{"compound": "NbTiSr2O6", "space_group": "Fm-3m", "method": "PBEsol", "lattice constant a [Å]": 7.913, "ρ [g/cm^3]": 5.522, "average nearest-neighbor distance [Å]": 2.134, "shortest Nb–X distance (X in the first shell) [Å]": 1.992, "first-shell Nb bond distance (max.) [Å]": 1.992}
{"compound": "GaInP2", "space_group": "Cm", "system": "under biaxial strain of +1% in the (001) plane", "method": "PBEsol", "lattice constant a [Å]": 13.39, "lattice constant b [Å]": 4.030, "c [Å]": 11.26, "ρ [g/cm^3]": 4.473, "average nearest-neighbor distance [Å]": 2.408, "shortest In–X distance (X in the first shell) [Å]": 2.515}
{"compound": "GaAuO2", "space_group": "P4mm", "method": "r2SCAN", "remark": "doubtful: it includes the strain energy of another functional's geometry", "formation energy [eV per atom]": -0.51}
{"compound": "SiGe", "space_group": "I-4m2", "system": "[110] axis strained uniaxially by +3%", "method": "MACE-MPA-0 (machine-learned potential)", "remark": "without LO-TO splitting", "maximum zone-center phonon frequency (no LO-TO splitting) [cm⁻¹]": 410, "observed": "Si0.5Ge0.5 (diamond-type random alloy, Fd-3m): highest zone-centre phonon 490 cm⁻¹ (film, 300 K, Raman scattering)"}
{"compound": "CaLiP", "space_group": "P-62m", "system": "under biaxial strain of +1% in the (0001) plane", "method": "PBEsol", "electron effective mass [m₀]": 0.35}
{"compound": "In2SeS", "system": "sheet", "method": "PET-OMAD-S (machine-learned potential)", "minimum optical phonon frequency ω_min at the Γ point (imaginary modes negative) [cm⁻¹]": 31.66}
{"compound": "Zr6C5N", "space_group": "P-3m1", "method": "LDA", "D(E) averaged from about 0.4 eV below to about 0.4 eV above E_F [states/eV per atom]": 0.177}
{"compound": "Cu6Gd2P5", "space_group": "I4/mmm", "method": "PBE+U", "volume per atom [Å3/atom]": 15.6}
{"compound": "SnSiS2F2", "space_group": "Pmn21", "method": "LDA", "remark": "doubtful: it includes the strain energy of another functional's geometry", "formation energy [eV per atom]": -1.50}
{"compound": "OsFeNi6", "space_group": "C2/m", "system": "-1.5% biaxial strain in the (001) plane", "method": "MACE-MPA-0 (machine-learned potential)", "volume per atom [Å3/atom]": 11.4}
{"compound": "NiCoO4", "space_group": "Amm2", "method": "rev-vdW-DF2", "D(E) averaged from about 0.2 eV below to about 0.2 eV above E_F [states/eV per atom]": 0.644}
{"compound": "NiO", "system": "2D form", "method": "PBEsol", "magnetic moment [μ_B/atom]": 0.53}
{"compound": "TiN", "method": "MS2", "formation energy [eV per atom]": -1.82, "observed": "formation enthalpy -338 kJ/mol (cubic, 298 K)"}
{"compound": "Al2Co2Bi2O9", "space_group": "Pbam", "method": "PBE+U", "formation energy [eV per atom]": -2.12}
{"compound": "vacancy-ordered double perovskite PtRb2I6", "method": "PBE", "formation energy [eV per atom]": -0.92}
{"compound": "Zn3MgO4", "space_group": "Pmm2", "system": "[100] axis strained uniaxially by -1.6%", "method": "HSE06", "calculated band gap E_g [eV]": 2.81, "observed": "Mg0.25Zn0.75O (alloy, wurtzite, P63mc): band gap 3.8 eV (film, 300 K, optical absorption)"}
{"compound": "Mn9SmMg2", "space_group": "P6_3/mmc", "method": "PBE", "lattice constant a [Å]": 5.110, "c [Å]": 15.63}
{"compound": "MoMn5Ir2", "space_group": "Amm2", "method": "MACE-MPA-0 (machine-learned potential)", "formation energy [eV per atom]": -0.14}
{"compound": "HfZr2TiSi4", "space_group": "Pmm2", "system": "at 3 GPa", "method": "r2SCAN", "calculated band gap E_g [eV]": 0.00}
{"compound": "In4PSb3", "space_group": "P-4m2", "method": "SevenNet-0+D3(BJ) (machine-learned potential)", "remark": "without LO-TO splitting", "maximum zone-center phonon frequency (no LO-TO splitting) [cm⁻¹]": 269}
{"compound": "BP", "space_group": "P6_3/mmc", "method": "GFN1-xTB (tight binding)", "K_0 [GPa]": 76, "observed": "BP (zinc blende, F-43m): bulk modulus 174 GPa (powder, 300 K, XRD in diamond anvil cell)"}
{"compound": "Ni2Si", "space_group": "Pnma", "method": "PBEsol", "D(E) averaged from about 0.4 eV below to about 0.4 eV above E_F [states/eV per atom]": 0.414}
{"compound": "Co3LaBa2O7", "space_group": "Pmmm", "method": "PBEsol", "formation energy [eV per atom]": -2.01}
{"compound": "Al3ScN4", "space_group": "Pmm2", "method": "PET-MAD-S 1.6 (machine-learned potential)", "remark": "without LO-TO splitting", "maximum zone-center phonon frequency (no LO-TO splitting) [cm⁻¹]": 768}